[PBE] AgCuCd2 (P4/mmm): average volume per atom = 17.9 A^3/atom
[PET-OMat-S (machine-learned potential)] Sn6SSe3Te2 (C2/m), +1.2% biaxial strain in the (001) plane: average volume per atom = 29.3 A^3/atom
[PBE+U] Tl3Cr2SbO6 (C2/m): average volume per atom = 16.3 A^3/atom
[MACE-MPA-0 (machine-learned potential)] Li8VO6 (R-3), at 9 GPa: average volume per atom = 8.0 A^3/atom
[PBEsol] Ti3Mo3C2N4 (P-3m1): average volume per atom = 10.0 A^3/atom
[PBEsol] K2Si4O9 (potassium tetrasilicate) (P-1), -2.4% uniaxial strain along [100]: average volume per atom = 15.7 A^3/atom; vs lab value: unstrained K2Si4O9 (P63/m): volume 12.00 Å³/atom (diffraction)
[PBEsol] CuGe4Se2Te3 (Cm): average volume per atom = 22.7 A^3/atom
[MACE-MPA-0 (machine-learned potential)] Zr2SnGeO8 (I-42m): average volume per atom = 11.3 A^3/atom